DFT results

compound & symmetry & case & method & remark & volume [Å³/atom] & expt. \\
\hline
Zn2HfSiO6 & R3, no. 146 & - & PBEsol & - & 10.1 & - \\
LaBiGa2O6 & P4/mmm, no. 123 & - & PBEsol & - & 11.8 & - \\
Ca2RuO4 & Cmce & -1.5% uniaxial strain along [010] & SevenNet-0 (machine-learned potential) & - & 12.8 & unstrained Ca2RuO4 (Pbca): volume = 12.69 Å³/atom (diffraction) \\
NiSi2 & Fm-3m, no. 225 & - & r2SCAN & - & 13.0 & volume = 13.17 Å³/atom (diffraction) \\
Ga2Al5As7 & C2 & +3% biaxial strain in the (100) plane & PET-OMat-S+D3(BJ) (machine-learned potential) & - & 23.6 & - \\
YInAlN3 & P-3m1, no. 164 & P-3m1 ordering, 33% unlike pairs & r2SCAN & - & 11.8 & - \\
Li2NbSbSe6 & R-3 & - & PET-OMAD-S (machine-learned potential) & - & 21.6 & - \\
Hg2Zn5S6Se & R3m & -1.5% biaxial strain in the (0001) plane & Stillinger-Weber (force field) & - & 21.3 & - \\
InAlPAs & P3m1, no. 156 & - & LDA & - & 23.6 & - \\
ErS & Fm-3m, no. 225 & -1.2% axial strain in the [001] direction & MACE-MPA-0 (machine-learned potential) & not the ground state & 20.2 & unstrained ErS (Fm-3m): volume = 20.15 Å³/atom (diffraction) \\
In3V3N8 & P-6 & - & PET-OMAD-S (machine-learned potential) & - & 14.7 & - \\
3R-AgAlO2 & - & - & SevenNet-0 (machine-learned potential) & - & 11.4 & AgAlO2 (P63/mmc): volume = 11.09 Å³/atom (diffraction) \\